ThPtSn (F-43m) by r²SCAN → high-frequency dielectric constant 21.9, ionic part of the relative permittivity 2.49, optical index n 4.68, linear birefringence 0.000, normal-incidence reflectivity from ε_∞ 0.420, high-frequency polarizability α_∞ 16.4 Å³ per formula unit
Ag₂MnSiSe₄ (Pmn2₁), at T = 300 K by r2SCAN+rVV10 → 100 × F_cubic/F_harmonic at classical thermal displacements 22, percentage share of four-phonon interactions in the scattering of heat-conducting phonons 26, percentage of lattice thermal conductivity from wave-like tunnelling 33
SrMoF5 (C2/c) by r2SCAN+U → one-dimensional rms displacement of Sr atoms at 0 K 0.041 angstrom, one-dimensional rms displacement of Mo atoms at 0 K 0.036 angstrom, one-dimensional rms displacement of F atoms at 0 K 0.075 angstrom
lithium dihydrogen arsenate (Pna2₁) by r²SCAN → root mean square displacement (RMSD) of Li along the crystallographic a axis at 298 K 0.128 angstrom, √⟨u_b²⟩ of Li at 298 K 0.124 angstrom, r.m.s. amplitude of thermal vibration of Li along the c-axis at T = 298 K 0.128 angstrom, root mean square displacement (RMSD) of H along the crystallographic a axis at 298 K 0.172 angstrom, √⟨u_b²⟩ of H at 298 K 0.162 angstrom, r.m.s. amplitude of thermal vibration of H along the c-axis at T = 298 K 0.163 angstrom
RbTbZnTe₃ (Cmcm), at T = 300 K by r2SCAN+rVV10 → phononic part of the thermal conductivity 1.1 W/m-K, lattice thermal conductivity κ_pure of isotopically pure material 1.1 W/m-K, κ_ph with boundary scattering for 100 nm grains 0.91 W/m-K, thermal diffusivity due to phonons 0.93 mm²/s, constant-volume volumetric heat capacity ρc_v 1.20 MJ/(m³ K), heat-capacity-weighted mean anharmonic linewidth relative to frequency (%) 2.4
rubidium tetrachloroaurate(III) (C2/c), electrons as charge carriers by r2SCAN + spin-orbit coupling (remark: The electrons are so heavy that they may hop rather than move in bands, which the calculation assumes) → Seebeck coefficient at 300 K and a carrier concentration of 1e+18 cm⁻³ -776 μV K⁻¹, Seebeck coefficient at 300 K and a carrier concentration of 1e+19 cm⁻³ -578 μV K⁻¹, Seebeck coefficient at 300 K and a carrier concentration of 1e+20 cm⁻³ -379 μV K⁻¹, Seebeck coefficient at 300 K and a carrier concentration of 1e+21 cm⁻³ -178 μV K⁻¹
stannic sulfite (P2₁/c), electrons as charge carriers by r2SCAN + spin-orbit coupling → Seebeck coefficient at 900 K and a carrier concentration of 1e+18 cm⁻³ -689 μV K⁻¹, Seebeck coefficient at 900 K and a carrier concentration of 1e+19 cm⁻³ -491 μV K⁻¹, Seebeck coefficient at 900 K and a carrier concentration of 1e+20 cm⁻³ -296 μV K⁻¹, Seebeck coefficient at 900 K and a carrier concentration of 1e+21 cm⁻³ -119 μV K⁻¹
CuBSeS (Cc) by r²SCAN → second-order elastic constant C46 -1.6 GPa
K3Mn2Cl7 (I4/mmm) by r2SCAN+U+rVV10 → calculated energy band gap 4.70 eV
BaCa₂(AsO₄)₂ (R3̄), electrons as charge carriers by r2SCAN + spin-orbit coupling → Seebeck coefficient at 600 K and a carrier concentration of 1e+18 cm⁻³ -483 μV K⁻¹, Seebeck coefficient at 600 K and a carrier concentration of 1e+19 cm⁻³ -288 μV K⁻¹, Seebeck coefficient at 600 K and a carrier concentration of 1e+20 cm⁻³ -117 μV K⁻¹
Ca₅Mo₂N₇ (P1̄) by r2SCAN + spin-orbit coupling (remark: The undoped crystal's own electrons and holes change the coefficient by 10 μV/K or more up to 10¹⁸ per cm³ at 900 K, and the second set's often at heavier doping and lower temperature too. Those values hang on the gap, and on giving electrons and holes the same relaxation time. r2SCAN usually makes a gap too narrow. HSE06 gives these bands a gap of 2.20 eV; The holes are so heavy that they may hop rather than move in bands, which the calculation assumes) → undoped conductivity σ divided by scattering time τ at 900 K 0.00068 ×10¹⁸ per Ω m s
TlIn₃S₅ (C2/m) by r²SCAN → cell volume per atom 24.3 Å³/atom; vs expt.: volume = 23.56 Å³/atom (diffraction)
ZnIn₂TeSe₃ (P1), at T = 600 K by r2SCAN+rVV10 → a-axis lattice thermal conductivity 2.1 W/m-K, b-axis lattice thermal conductivity 2.2 W/m-K, lattice thermal conductivity along the c axis 2.4 W/m-K
Li₂CeP₂ (P3̄m1) by r2SCAN + spin-orbit coupling (remark: The undoped crystal's own electrons and holes change the coefficient by 10 μV/K or more up to 10¹⁸ per cm³ at 600 K and up to 10¹⁹ at 900 K, and the second set's often at heavier doping and lower temperature too. Those values hang on the gap, and on giving electrons and holes the same relaxation time. r2SCAN usually makes a gap too narrow. HSE06 gives these bands a gap of 1.36 eV) → thermopower of the undoped material at 600 K assuming DOS-proportional scattering 768 μV K⁻¹, thermopower of the undoped material at 900 K assuming DOS-proportional scattering 544 μV K⁻¹
SrNb₂O₄ (Pbcm) by r²SCAN → maximum polar LO phonon wavenumber 702 cm-1
MgO (R-3m), at 600 K by r²SCAN → 50% quantile of the κ_L-weighted phonon frequency distribution 238 cm-1, 90% quantile of the κ_L-weighted phonon frequency distribution 410 cm-1
AgAlTeSe (I2₁2₁2₁) by r2SCAN+rVV10 and r2SCAN → Fröhlich α (electrons) 0.318, polaron binding energy for electrons 9.4 meV, electron polaron mass 0.17 mₑ, Fröhlich electron-phonon coupling parameter for holes 0.667, binding energy of the hole polaron 20 meV, effective longitudinal optical phonon frequency 29 meV
ZnBeS₂ (Pmc2₁) by r²SCAN → position of the strongest Raman peak 322 cm-1, area fraction of the most intense Raman line in per cent 30, Raman scattering efficiency S of the strongest mode 78 ×10⁻⁹ per cm per sr, total Raman scattering efficiency S 260 ×10⁻⁹ per cm per sr, average high-frequency dielectric constant ε_∞ 5.20
Pt₂RhSn (P4/mmm) by PBEsol + spin-orbit coupling → resistivity temperature coefficient α at 300 K 0.35 % per K, specific electrical resistance at 77 K 7.4 uOhm cm, electrical resistivity ρ at 300 K of a 8 nm wire oriented along the most favourable of the three axes 45 uOhm cm, current-weighted electron mean free path at 300 K 4.0 nm, τ_Drude (300 K) 11 fs, electron thermal conductivity k_e at 300 K (WF law) 19 W/m-K
MgGaAlTe₄ (I4̄) by r2SCAN + spin-orbit coupling → intrinsic thermopower at 900 K -300 μV K⁻¹
BiSbTe3 (R3m), electrons by HSE06 + spin-orbit coupling → Seebeck coefficient at 900 K and a carrier concentration of 1e+18 cm⁻³ 13 μV K⁻¹, Seebeck coefficient at 900 K and a carrier concentration of 1e+19 cm⁻³ -14 μV K⁻¹, Seebeck coefficient at 900 K and a carrier concentration of 1e+20 cm⁻³ -106 μV K⁻¹
disodium peroxide (P6̄2m) by r²SCAN → one-dimensional rms displacement of Na atoms at 0 K 0.061 angstrom, one-dimensional rms displacement of O atoms at 0 K 0.063 angstrom
YSc₃S₆ (P2₁/m), electrons as charge carriers by r2SCAN + spin-orbit coupling (remark: The undoped crystal's own electrons and holes change the coefficient by 10 μV/K or more up to 10¹⁸ per cm³ at 900 K, and the second set's often at heavier doping and lower temperature too. Those values hang on the gap, and on giving electrons and holes the same relaxation time. r2SCAN usually makes a gap too narrow. HSE06 gives these bands a gap of 1.55 eV) → Seebeck coefficient at 300 K and a carrier concentration of 1e+18 cm⁻³ -496 μV K⁻¹, Seebeck coefficient at 300 K and a carrier concentration of 1e+19 cm⁻³ -300 μV K⁻¹, Seebeck coefficient at 300 K and a carrier concentration of 1e+20 cm⁻³ -123 μV K⁻¹, Seebeck coefficient at 300 K and a carrier concentration of 1e+21 cm⁻³ -17 μV K⁻¹
K₂CdPb (Cmcm), at T = 300 K by r²SCAN → wavenumber below which modes carry 50% of the heat in a polycrystal with 100 nm grains 24 cm-1, wavenumber below which modes carry 90% of the heat in a polycrystal with 100 nm grains 87 cm-1